Computed values

## Mg3CdZn2S6 (P3m1)
r²SCAN results
remark: without LO-TO splitting
maximum zone-center phonon frequency (no LO-TO splitting): 406 1/cm

## Ag2ZnSiS4 (I-4)
AM05 results
volume per atom: 20.3 Å3/atom

## FeCo4 (I4/m, tetragonal)
r²SCAN results
net spin moment: 2.01 μB per atom
lab value: Fe0.2Co0.8 (alloy): saturation moment per atom = 1.95 μB

## BeZnGeSiAs4 (I-4)
DFT-LDA results
directional harmonic mean hole mass ⟨1/mh*⟩⁻¹: 0.148 m₀

## Y3IrAg2 (P-3m1, trigonal)
GGA-PBEsol results
in-plane ρλ product: 11.71 10⁻¹⁶ Ω m²
ρλ along the c-axis: 12.34 10⁻¹⁶ Ω m²
ν (Hill average): 0.338
longitudinal sound speed in the polycrystalline material: 4.063 km s⁻¹
aggregate shear-wave velocity VS: 2.008 km s⁻¹
θD from the mean sound velocity: 241.3 K

## NaLaSn2O6 (R3), on the lattice of NaLaTi2O6
HSE12s results
min. optical phonon freq. at Γ (imag. as negative): 19.65 1/cm

## CoAu5 (Cmmm)
r2SCAN+rVV10 results
remark: not the ground state
formation energy from the elements: 0.07 eV per atom

## Al6PAs5 (P-4m2), at 2 GPa
GW (G0W0@r2SCAN) results
calculated minimum direct band gap: 2.205 eV

## InGaSb2 (P2/m)
GGA-PBEsol results
formation energy from the elements: 0.06 eV per atom

## SrMgHfPt2 (I-4m2, tetragonal)
r2SCAN+SOC results
formation energy from the elements: -0.87 eV per atom

## D022 MoNi3 (I4/mmm)
GGA-PBEsol results
bulk modulus B0: 260 GPa

## Ba2AlTaO6 (Fm-3m, cubic)
WC results
calculated minimum direct band gap: 3.693 eV

## HfAg2Au (I4/mmm)
HSE results
formation energy from the elements: -0.10 eV per atom

## AuCaSb (F-43m, cubic)
WC results
volume per atom: 25.1 Å3/atom
lab value: AuCaSb (P63/mmc): volume = 23.85 Å³/atom (diffraction)

## Cs2Li2Cd2Te3Se (C2)
GGA-PBEsol results
low-frequency dielectric constant: 11.0

## CrCdAlF6 (P312, trigonal), lattice parameters set to CrCdInF6 values
r²SCAN results
maximum spin magnetic moment on a single atom: 2.568 μ_B

## SrCu2Te2 (I4/mmm), +2.4% uniaxial strain along [100]
GGA-PBEsol results
volume per atom: 23.8 Å3/atom

## Hf2VS3Te3 (P3m1, trigonal), lattice parameters set to Hf2NbS3Te3 values
EV93 results
net spin moment: 0.14 μB per atom

## ordered SnS0.25Te0.75 (R-3m, rhombohedral)
DFT-LDA results
volume per atom: 28.4 Å3/atom

## SrMnSnSb (Cmcm, orthorhombic)
DFT-LDA results
DOS within ~0.4 eV of EF: 0.773 states/eV per atom
spin polarization near EF: -34.17 %
maximum spin magnetic moment on a single atom: 3.414 μ_B

## GeSiC (Imm2, orthorhombic)
r²SCAN results
maximum first-shell bond length around carbon: 2.044 angstrom

## Zr4PbGe (Imma, orthorhombic)
PET-OMat-S (machine-learned potential) results
bulk modulus B0: 104 GPa

## chalcopyrite ZnGeAs2 (I-42d, tetragonal), 2 GPa
r²SCAN results
remark: without LO-TO splitting
maximum zone-center phonon frequency (no LO-TO splitting): 281 1/cm
lab value: ZnGeAs2 (I-42d) at ambient pressure: highest zone-centre phonon = 276 cm⁻¹ (room-temperature micro-Raman)

## Li2O (Fm-3m)
PBEsol+D3(BJ) results
volume per atom: 7.7 Å3/atom
lab value: volume = 8.18 Å³/atom (diffraction)